Computed values

crystal & space group & case & theory & remark & result & experiment \\
\hline
monoclinic SbMnSe₅ & P2₁/m, no. 11 & - & r²SCAN+rVV10 & - & density 5.477 g/cm³; mean distance to the nearest neighbour 2.498 Å; lattice constant a 9.317 Å; lattice constant b 3.710 Å; lattice constant c 10.60 Å; β of the conventional cell 109.0 ° & - \\
monoclinic Cl & C2/m, no. 12 & - & r²SCAN+D3(BJ) & doubtful & density 2.095 g/cm³; β of the conventional cell 116.1 ° & Cl2 (solid, Cmce): density 2.09 g/cm³ (113 K, macroscopic) \\
cubic RhLi₇ & Fm-3m, no. 225 & - & DFT (PBEsol) & - & density 2.073 g/cm³ & - \\
orthorhombic MgSc₃S & Cmcm, no. 63 & - & DFT (r2SCAN) & - & density 2.853 g/cm³; mean distance to the nearest neighbour 2.640 Å; lattice constant a 3.592 Å; lattice constant b 12.43 Å; lattice constant c 9.966 Å; mean distance from the S site to its 6 nearest neighbours 2.520 Å & - \\
trigonal RbCuGeF₆ & P312, no. 149 & - & DFT (PBEsol) & - & density 3.677 g/cm³; mean distance to the nearest neighbour 1.976 Å; lattice constant a 5.498 Å; lattice constant c 5.791 Å; mean distance from the Cu site to its 6 nearest neighbours 2.225 Å & - \\
hexagonal AuCuFe₂O₄ & P-6m2, no. 187 & - & DFT (r2SCAN) & - & density 7.634 g/cm³; mean distance to the nearest neighbour 1.960 Å; lattice constant a 3.032 Å; lattice constant c 11.92 Å; mean distance from the Au site to its 2 nearest neighbours 2.056 Å & - \\
trigonal GeSe₂ & P3₁21, no. 152 & - & DFT (r2SCAN) & - & density 4.666 g/cm³; mean distance to the nearest neighbour 2.382 Å; lattice constant a 6.184 Å; lattice constant c 7.433 Å; mean distance from the Se site to its 2 nearest neighbours 2.385 Å & GeSe2 (amorphous): density 4.22 g/cm³ \\
PbGe7SeTe7 & Cm & - & DFT (r2SCAN) & - & density 6.113 g/cm³; mean distance to the nearest neighbour 2.781 Å; lattice constant a 15.14 Å; lattice constant b 4.202 Å; lattice constant c 14.59 Å; β of the conventional cell 98.75 ° & - \\
monoclinic SrGaP₂O₈ & C2/m, no. 12 & - & DFT (r2SCAN) & - & density 3.794 g/cm³; mean distance to the nearest neighbour 1.650 Å; lattice constant a 7.983 Å; lattice constant b 5.174 Å; lattice constant c 7.372 Å; β of the conventional cell 93.22 ° & - \\
orthorhombic Ba₂SrY₃Ag₃Ga₃ & Imm2, no. 44 & - & DFT (r2SCAN) & - & density 5.869 g/cm³; mean distance to the nearest neighbour 3.216 Å; lattice constant a 5.393 Å; lattice constant b 16.16 Å; lattice constant c 7.542 Å; mean distance from the Ga site to its 14 nearest neighbours 3.509 Å & - \\
CaPd3B & Pm-3m & - & DFT (PBEsol) & - & density 8.061 g/cm³; mean distance to the nearest neighbour 2.296 Å; lattice constant a 4.240 Å; mean distance from the Ca site to its 12 nearest neighbours 2.998 Å & - \\
Cu2CdGeSeS3 & P1 & P1 order with 67% unlike pairs & hybrid DFT (HSE06) & - & density 4.827 g/cm³; mean distance to the nearest neighbour 2.317 Å & - \\
ZrSi & Cmmm & - & DFT (r2SCAN) & - & density 5.418 g/cm³; mean distance to the nearest neighbour 2.729 Å; lattice constant a 3.920 Å; lattice constant b 4.913 Å; lattice constant c 3.798 Å; mean distance from the Zr site to its 12 nearest neighbours 2.992 Å & ZrSi (Pnma): density 5.6 g/cm³ \\
tetragonal MgNi₂Ga & P4₂/mmc, no. 131 & - & DFT (r2SCAN) & - & density 6.911 g/cm³; mean distance to the nearest neighbour 2.497 Å; lattice constant a 5.947 Å; lattice constant c 5.745 Å & - \\
orthorhombic Ag₁₂AuSb₃ & Fmm2, no. 42 & - & DFT (r2SCAN) & - & density 10.22 g/cm³; mean distance to the nearest neighbour 2.916 Å; lattice constant a 9.648 Å; lattice constant b 12.06 Å; lattice constant c 10.38 Å; mean distance from the Sb site to its 12 nearest neighbours 3.009 Å & - \\
monoclinic CeSb₅ & C2/m, no. 12 & - & DFT (PBEsol) & - & density 7.896 g/cm³; mean distance to the nearest neighbour 3.094 Å; lattice constant a 5.892 Å; lattice constant b 10.09 Å; lattice constant c 5.804 Å; β of the conventional cell 114.1 ° & - \\
tetragonal Sr₂CuO₂Cl₂ & I4/mmm, no. 139 & - & DFT (r2SCAN) & - & density 4.577 g/cm³; mean distance to the nearest neighbour 2.418 Å; lattice constant a 3.962 Å; lattice constant c 15.79 Å; mean distance from the Sr site to its 4 nearest neighbours 2.606 Å & a = 3.972, c = 15.613 Å (K2NiF4-type body-centred tetragonal, 300 K, neutron diffraction) \\
TaMoCo2 & P21/m & - & DFT (r2SCAN) & - & density 12.29 g/cm³; mean distance to the nearest neighbour 2.502 Å; lattice constant a 5.088 Å; lattice constant b 4.311 Å; lattice constant c 5.384 Å; β of the conventional cell 115.4 ° & - \\
cubic CH₄ & I-43m, no. 217 & at 1 GPa & HSE06+D3 & - & density 0.666 g/cm³; mean distance to the nearest neighbour 1.087 Å & - \\
hexagonal CaLiGe & P6₃/mmc, no. 194 & - & DFT (r2SCAN) & - & density 3.081 g/cm³; mean distance to the nearest neighbour 2.839 Å; lattice constant a 4.615 Å; lattice constant c 6.992 Å; mean distance from the Li site to its 3 nearest neighbours 2.665 Å & - \\
trigonal ordered PbHgSe₁.₅Te₀.₅ & P3m1, no. 156 & - & DFT (PBEsol) & - & density 8.045 g/cm³; mean distance to the nearest neighbour 2.785 Å; lattice constant a 4.398 Å; lattice constant c 14.54 Å; mean distance from the Pb site to its 4 nearest neighbours 3.010 Å & - \\
tetragonal HfIr₈ & I4/mmm, no. 139 & - & DFT (r2SCAN) & - & density 21.38 g/cm³; mean distance to the nearest neighbour 2.733 Å; lattice constant a 8.272 Å; lattice constant c 3.897 Å; mean distance from the Hf site to its 12 nearest neighbours 2.769 Å & - \\
rhombohedral NiZn₂Cu₄ & R3m, no. 160 & - & DFT (PBEsol) & - & density 8.936 g/cm³; mean distance to the nearest neighbour 2.505 Å; lattice constant a 2.558 Å; lattice constant c 43.64 Å; mean distance from the Zn site to its 12 nearest neighbours 2.604 Å & - \\
tetragonal Cu₃CdSn₂O₆ & P4mm, no. 99 & - & r²SCAN+rVV10 & - & density 6.929 g/cm³; mean distance to the nearest neighbour 2.053 Å; lattice constant a 3.894 Å; lattice constant c 10.06 Å; mean distance from the Cu site to its 4 nearest neighbours 1.967 Å & - \\
rhombohedral Pb₂Sn₂MgS₅ & R3m, no. 160 & - & DFT (PBEsol) & - & density 5.959 g/cm³; mean distance to the nearest neighbour 2.819 Å; lattice constant a 4.024 Å; lattice constant c 49.85 Å; mean distance from the Mg site to its 6 nearest neighbours 2.690 Å & - \\
monoclinic Pb₃O₂Br₂ & C2/m, no. 12 & - & DFT (PBEsol) & - & density 7.684 g/cm³; mean distance to the nearest neighbour 2.531 Å; lattice constant a 12.02 Å; lattice constant b 3.693 Å; lattice constant c 8.046 Å; β of the conventional cell 100.2 ° & - \\
Ti2WMoCo8 & P3m1 & - & DFT (r2SCAN) & doubtful & density 9.504 g/cm³; mean distance to the nearest neighbour 2.451 Å; lattice constant a 4.715 Å; lattice constant c 7.688 Å; mean distance from the Ti site to its 16 nearest neighbours 2.797 Å & - \\
half-Heusler YNiBi & F-43m & +1% biaxial strain in the (001) plane & DFT (r2SCAN) & - & density 8.689 g/cm³; mean distance to the nearest neighbour 2.808 Å; shortest distance from Bi to its first shell of neighbours 2.808 Å; longest distance from Bi to its first shell of neighbours 2.808 Å; strain normal to the (001) plane -0.445 % & - \\
TaW4ZrN6 & P-6m2 & - & DFT (r2SCAN) & - & density 14.17 g/cm³; mean distance to the nearest neighbour 2.192 Å; lattice constant a 2.913 Å; lattice constant c 17.40 Å; mean distance from the Zr site to its 6 nearest neighbours 2.368 Å & - \\
rhombohedral Pb₃Zn₂Te₅ & R-3m, no. 166 & - & DFT (r2SCAN) & - & density 7.697 g/cm³; mean distance to the nearest neighbour 3.050 Å; lattice constant a 4.361 Å; lattice constant c 54.63 Å; mean distance from the Zn site to its 6 nearest neighbours 2.940 Å & - \\
rhombohedral Cd₂In₃MnS₈ & R-3m, no. 166 & - & DFT (r2SCAN) & - & density 4.643 g/cm³; mean distance to the nearest neighbour 2.534 Å; lattice constant a 7.669 Å; lattice constant c 18.55 Å; mean distance from the Cd site to its 4 nearest neighbours 2.538 Å & - \\
tetragonal LuRu₂GeSi & I4mm, no. 107 & - & DFT (PBEsol) & - & density 9.661 g/cm³; mean distance to the nearest neighbour 2.509 Å; lattice constant a 4.147 Å; lattice constant c 9.551 Å; mean distance from the Lu site to its 18 nearest neighbours 3.213 Å & - \\